Calculated properties

Compound, Space group, System, measured, Functional, Remark, Result
Pb7S5Se2, #139, "neutral Se vacancy defect, 28-atom cell, from the pure elements", -, DFT-PBEsol, -, E_f 1.95 eV
K2AuAsS4, #11, "neutral As vacancy defect, 32-atom cell, from the pure elements", -, DFT-PBEsol, -, E_f 1.45 eV
cadmium(II) telluride, #61, "(010) slab, 4.6 Å film", CdTe (F-43m): ionisation energy = 5.8 eV, DFT-HSE06, -, ionisation energy 6.15 eV
Sr3In2As4, #12, -, -, DFT-r2SCAN, -, unit cell dimension a 14.73 Å; unit cell dimension b 4.383 Å; lattice parameter c 11.21 Å
KLaGeSe4, #4, "neutral La vacancy defect, 28-atom cell, from the pure elements", -, DFT-r2SCAN, -, E_f 8.33 eV
Zr4GeC2As, #187, "(11-20) slab, 6.7 Å film", -, DFT (LDA), -, WF 3.55 eV
3R β-CuCNS, R3m, "Fe substituting for Cu, 1 in 8", -, r2SCAN+rVV10, -, total spin magnetic moment of the cell 3 μ_B; highest spin magnetic moment among all atomic sites 2.451 μ_B
hexagonal-diamond germanium, -, "substitutional Bi, 1 in 48", -, WC, doubtful: it includes the strain energy of another functional's geometry, substitution energy 1.03 eV
Pd3Te4, #141, "Pt incorporated on the Pd sublattice (4-fold site), 1 in 12", -, DFT-HSE06, -, DOS near E_F (about ±0.4 eV) 0.433 states/eV per atom
Mg2Zn4S3Se3, Pm, "neutral Zn interstitial, 24-atom cell, from the pure elements", -, DFT-HSE06, -, E_f 3.06 eV
In3Ga2P5, #119, -, -, RS-DDH, -, theoretical bandgap energy 1.51 eV
CaGa4O7, #15, "C incorporated on the O sublattice (site 1 of 4), 1 in 14", -, DFT (LDA), doubtful, theoretical widest gap in the density of states around E_F 0.256 eV
Ba2AuO2Br, #166, "S incorporated on the Br sublattice, 1 in 4", -, DFT-r2SCAN, -, substitution energy 2.60 eV
MgAu8Ga2, #2, "neutral Au vacancy defect (site 1 of 4), 33-atom cell, from the pure elements", -, PET-OMat-S (machine-learned potential), -, E_f 0.30 eV
pyrite-type GeN2, -, -, a = 4.67 Å, DFT-HSE06, -, unit cell dimension a 4.657 Å
Zr2FeIn, #123, "(110) slab, 6.7 Å film", -, DFT-HSE06, doubtful, highest spin magnetic moment among all atomic sites 2.450 μ_B